Compound; Symmetry; Case; Theory; Remark; Result; observed
ordered Cd₀.₅Hg₀.₅Se; P3m1, no. 156; -; LC-ωPBE+SOC; -; "calculated widest gap in the density of states around E_F 4.745 eV; calculated E_gap (HOMO-LUMO) 4.745 eV"; -
Mg₃O₇Zn₄; C2, no. 5; -; HSE06 hybrid DFT; -; "calculated widest gap in the density of states around E_F 3.521 eV; calculated E_gap (HOMO-LUMO) 3.521 eV"; -
AcBiCd₂O₆; R3, no. 146; -; HSE06 hybrid DFT; doubtful; calculated widest gap in the density of states around E_F 2.317 eV; -
Bi₂Sb₄SeTe₈; P3m1, no. 156; neutral Bi vacancy (VBi) (site 1 of 2), 45-atom cell; TASK; -; "calculated widest gap in the density of states around E_F 0.281 eV; calculated E_gap (HOMO-LUMO) 0.000 eV"; -
wurtzite GaN; P6₃mc, no. 186; Cu atom occupying a Ga lattice site (CuGa), 1 in 18; HSE06 hybrid DFT; doubtful: the run may have ended in a false, metastable or unconverged electronic or spin state; "calculated widest gap in the density of states around E_F 1.318 eV; calculated E_gap (HOMO-LUMO) 0.000 eV"; undoped GaN (hexagonal, P63mc): band gap = 3.4 eV
Cd₃S₂Se; Fdd2, no. 43; Sb atom occupying a Se lattice site (SbSe), 1 in 4; PBEsol+D3(BJ); doubtful: the moment doesn't fit the electron count, so bands are partly filled on this k-mesh; "calculated widest gap in the density of states around E_F 0.232 eV; calculated E_gap (HOMO-LUMO) 0.000 eV"; -
NbO₁₀TaV₂; P1, no. 1; -; DFT (PBEsol); doubtful: it relaxed to a cell whose proportions differ from the given one's by over 8%; "calculated widest gap in the density of states around E_F 1.470 eV; calculated E_gap (HOMO-LUMO) 1.470 eV"; -
C54 Al₂Ru; -; Mg atom occupying an Al lattice site (MgAl), 1 in 16; HSE06 hybrid DFT; -; "calculated widest gap in the density of states around E_F 0.417 eV; calculated E_gap (HOMO-LUMO) 0.000 eV"; undoped Al2Ru (Fddd): band gap = 0.3 eV (polycrystal, 95% dense, Arrhenius fit of resistivity above 500 K)
Ga₈S₂Se₅Te; P3m1, no. 156; -; r2SCAN+rVV10; -; "calculated widest gap in the density of states around E_F 0.841 eV; calculated E_gap (HOMO-LUMO) 0.841 eV"; -
K3NiO2; P41212; -; HSE06 hybrid DFT; -; "calculated widest gap in the density of states around E_F 2.693 eV; calculated E_gap (HOMO-LUMO) 2.693 eV; largest local spin magnetic moment μ_spin 0.932 Bohr magnetons"; -
hexagonal perovskite Ba₅Nb₄O₁₅; -; Ru atom occupying a Nb lattice site (RuNb) (6-fold site), 1 in 4; PBEsol0; doubtful; calculated widest gap in the density of states around E_F 3.055 eV; undoped Ba5Nb4O15 (P-3m1): band gap = 3.59 eV (powder, UV-vis diffuse reflectance)
Cd₂Se₃TeZn₂; Pm, no. 6; neutral Te self-interstitial (Teᵢ), 32-atom cell; HSE06 hybrid DFT; -; "calculated widest gap in the density of states around E_F 1.525 eV; calculated E_gap (HOMO-LUMO) 1.525 eV"; -
AlO₆Sc₂Y; R3, no. 146; -; HSE06 hybrid DFT; -; "calculated widest gap in the density of states around E_F 6.254 eV; calculated E_gap (HOMO-LUMO) 6.254 eV"; -
AgNCO; P21/m; -; DFT-LDA; -; "calculated widest gap in the density of states around E_F 3.104 eV; calculated E_gap (HOMO-LUMO) 3.104 eV"; -
CuIrS2; P21/m; -; TM; -; "calculated widest gap in the density of states around E_F 0.923 eV; calculated E_gap (HOMO-LUMO) 0.923 eV"; -
half-Heusler AlLiSi; -; neutral Al vacancy (VAl), 48-atom cell; HSE06 hybrid DFT; -; "calculated widest gap in the density of states around E_F 0.323 eV; calculated E_gap (HOMO-LUMO) 0.000 eV"; -
Ag₃FO₄S; P-43m, no. 215; Na atom occupying an Ag lattice site (NaAg), 1 in 12; r2SCAN0; -; "calculated widest gap in the density of states around E_F 3.770 eV; calculated E_gap (HOMO-LUMO) 3.770 eV"; -
Al₂BInP₄; R3m, no. 160; Si atom occupying an Al lattice site (SiAl) (site 1 of 2), 1 in 8; r2SCAN meta-GGA; -; "calculated widest gap in the density of states around E_F 0.657 eV; calculated E_gap (HOMO-LUMO) 0.000 eV"; -
ordered Cd₀.₄Hg₀.₆Te; Cm, no. 8; neutral Cd on the Hg site (CdHg) (site 2 of 2), 30-atom cell; HSE06 hybrid DFT; -; "calculated widest gap in the density of states around E_F 0.612 eV; calculated E_gap (HOMO-LUMO) 0.612 eV"; -
ordered AlAs₀.₁₂₅Sb₀.₈₇₅; P3m1, no. 156; -; DD-r2SCANH; -; "calculated widest gap in the density of states around E_F 1.107 eV; calculated E_gap (HOMO-LUMO) 1.107 eV"; -
Al₂GeO₉Ti₂; C2/m, no. 12; S atom occupying an O lattice site (SO) (site 3 of 7), 1 in 18; r2SCAN50; -; "calculated widest gap in the density of states around E_F 4.627 eV; calculated E_gap (HOMO-LUMO) 4.627 eV"; -
Cd₅Te₇Zn₂; R3m, no. 160; -; HLE17; -; "calculated widest gap in the density of states around E_F 1.340 eV; calculated E_gap (HOMO-LUMO) 1.340 eV"; -
Cd₂SSe₂Zn; Pm, no. 6; Br atom occupying a Se lattice site (BrSe) (site 3 of 4), 1 in 8; DFT (PBEsol); -; "calculated widest gap in the density of states around E_F 0.495 eV; calculated E_gap (HOMO-LUMO) 0.000 eV"; -
InHS; P-1; As substituting for S, 1 in 8; r2SCAN+D3(BJ); -; "calculated widest gap in the density of states around E_F 1.086 eV; calculated E_gap (HOMO-LUMO) 0.279 eV"; -
Mg₂O₄Si; Cmc2₁, no. 36; -; HSE06 hybrid DFT; -; "calculated widest gap in the density of states around E_F 6.793 eV; calculated E_gap (HOMO-LUMO) 6.793 eV"; Mg2O4Si (forsterite, Pnma): band gap = 8.4 eV (single crystal)
Li2BeSiTe4; I-4; Co substituting for Li (site 1 of 2), 1 in 8; r2SCAN meta-GGA; -; "calculated widest gap in the density of states around E_F 0.891 eV; calculated E_gap (HOMO-LUMO) 0.000 eV"; -
H₅MgRb₃; I4/mcm, no. 140; Au atom occupying a Mg lattice site (AuMg), 1 in 4; DD-r2SCANH; doubtful; calculated widest gap in the density of states around E_F 2.554 eV; -
Al₆In₂Sb₇Sn; Imm2, no. 44; far pair; HSE06 hybrid DFT; doubtful: the cells may differ in a second way, such as a distortion that only some of them made, so their differences needn't come from the stated change; calculated widest gap in the density of states around E_F 0.928 eV; -
FeKSSe; P2, no. 3; -; HSE06 hybrid DFT; -; "calculated widest gap in the density of states around E_F 2.215 eV; calculated E_gap (HOMO-LUMO) 2.215 eV; largest local spin magnetic moment μ_spin 3.700 Bohr magnetons"; -
Bi₂O₄Zn; C2/m, no. 12; Ge atom occupying a Bi lattice site (GeBi), 1 in 8; r2SCAN+rVV10; -; "calculated widest gap in the density of states around E_F 1.164 eV; calculated E_gap (HOMO-LUMO) 1.164 eV"; -
wurtz-stannite Ag₂CdS₄Si; -; Pt atom occupying a Cd lattice site (PtCd), 1 in 4; r2SCAN+rVV10; doubtful; calculated widest gap in the density of states around E_F 0.836 eV; undoped Ag2CdS4Si (Pmn21): band gap = 2.56 eV (powder, diffuse reflectance)
wurtzite-stannite Ag₂HgSe₄Sn; -; In atom occupying an Ag lattice site (InAg), 1 in 8; PBEsol0; -; "calculated widest gap in the density of states around E_F 1.218 eV; calculated E_gap (HOMO-LUMO) 1.218 eV"; -